When Na4YSc3Se8 (R-3m) is calculated with DFT (r2SCAN), the mh (∥ ab) is 0.45 mₑ and the hole effective mass along the c axis is 4.4 mₑ.

When HfIr3B4 (P63/m) is measured, the volume is 10.75 Å³/atom (diffraction). We ran DFT (r2SCAN) on HfIr3B4 (P63/m) and found that its mean atomic volume is 11 Å^3/atom.

When Ba₃Si₂N₄ (Imma) is calculated with DFT (r2SCAN), the mean atomic volume is 19 Å^3/atom.

We ran DFT (r2SCAN) on ZrTi₂Ni₂Pd₂As₄ (Pm) and found that its first-neighbor distance r(Ni–As) is 2.41 Å, its first-neighbor distance r(Pd–As) is 2.42 Å, its first-neighbor distance r(Ti–As) is 2.51 Å and its first-neighbor distance r(Zr–As) is 2.67 Å.

When Ca₃In₂Bi₄ (Pnnm) is calculated with r2SCAN+rVV10, the Fermi-level DOS projected onto Ca 3d orbitals (per eV per Ca atom) is 0.008, the Fermi-level DOS projected onto In 5s orbitals (per eV per In atom) is 0.015, the Fermi-level DOS projected onto In 5p orbitals (per eV per In atom) is 0.009, the Fermi-level DOS projected onto Bi 6s orbitals (per eV per Bi atom) is 0.002 and the Fermi-level DOS projected onto Bi 6p orbitals (per eV per Bi atom) is 0.038.

We ran r2SCAN+U on ScTaV₂O₆ (R3) and found that its first-neighbor distance r(Ta–O) is 1.95 Å, its first-neighbor distance r(Sc–O) is 2.04 Å and its first-neighbor distance r(V–O) is 2.10 Å.

We ran DFT (r2SCAN) on MgZrPt4Zn2 (P4/mmm) and found that its interband contribution to ε2 at 3 eV is 16 and its interband contribution to ε2 at 5 eV is 8.5.

We ran DFT (r2SCAN) on Ag₂CuGeS₄ (I-4) and found that its optical reflectivity R at 450 nm is 20 %, its optical reflectivity R at 550 nm is 18 %, its optical reflectivity R at 633 nm is 12 % and its optical reflectivity R at 650 nm is 11 %.

When Na4InSbO6 (C2) is calculated with DFT (r2SCAN), the stiffness matrix element C46 is -3.7 GPa.

When NH4LiSO4 (Pna21) is calculated with r2SCAN shifted to the HSE06 gap, the photon energy at which the direct absorption coefficient reaches 1 μm⁻¹ is 8.55 eV, the calculated onset–gap separation (E_onset − E_gap) is 1.38 eV, the photon energy at which the direct absorption coefficient reaches 10 μm⁻¹ is 9.31 eV, the direct absorption coefficient at 589 nm is 0.00 per μm and the ideal solar conversion efficiency of a 0.5 micron thick PV cell without phonon-assisted absorption is 0.0 %.

We ran DFT (r2SCAN) on K₃TaF₈ (P6₃mc) and found that its stiffness matrix element C11 is 55.6 GPa, its stiffness matrix element C12 is 29.5 GPa, its stiffness matrix element C13 is 19.9 GPa, its stiffness matrix element C33 is 49.0 GPa and its stiffness matrix element C44 is 14.4 GPa.

We ran r2SCAN+rVV10 on C₂H₂N₁₀Rb₂ (P2₁/c) and found that its number of electrons in occupied 1s states per H atom is 0.5 and its occupied H 1s band centre relative to the VBM is -7.31 eV.